At the DFT (r2SCAN) level, FePS (space group P2₁/c) shows a volume of 13.2 Å^3/atom.
According to DFT-PBE, PrScSi (space group I4/mmm) has a volume of 24.8 Å^3/atom.
According to DFT (r2SCAN), cesium dititanate (space group R32) has a volume of 23.7 Å^3/atom.
According to DFT (r2SCAN), CoO₃Tl (space group Pnma) has a volume of 10.3 Å^3/atom.
According to r2SCAN+rVV10, NiSeTa₃ (space group P4/nmm) has a volume of 17.2 Å^3/atom.
At the DFT-PBE level, Zn₂Zr (space group P6/mmm) shows a volume of 17.4 Å^3/atom. In experiments on Zn2Zr (Fd-3m), the volume is 16.86 Å³/atom (diffraction).
According to r2SCAN+rVV10, I₆VY (space group R3) has a volume of 38.4 Å^3/atom.
At the DFT (r2SCAN) level, CSb₃Ti₂Zr₃ (space group P6₃/mcm) shows a volume of 18.5 Å^3/atom.
According to DFT (r2SCAN), Heusler Au₂InSc has a volume of 19.1 Å^3/atom. Measurements on it find a volume of 18.73 Å³/atom (diffraction).
According to DFT-PBE, LiLaRuH6 (space group F-43m) has a volume of 10.3 Å^3/atom.
According to r2SCAN+rVV10, As₂KRu₂ (space group I4/mmm) has a volume of 21.0 Å^3/atom.
According to DFT (r2SCAN), Cs3Au2Cl (space group P-3m1) has a volume of 38.0 Å^3/atom.
According to DFT (r2SCAN), MnNiSb₂ (space group P3̄m1) has a volume of 19.3 Å^3/atom.
At the r2SCAN+U level, BaCo₂KO₄ (space group I4̄) shows a volume of 15.0 Å^3/atom.
At the DFT (r2SCAN) level, CsCuPRb (space group Ama2) shows a volume of 31.3 Å^3/atom.
According to r2SCAN+U, Cl₆Cs₂FeMn (space group C2/m) has a volume of 27.4 Å^3/atom.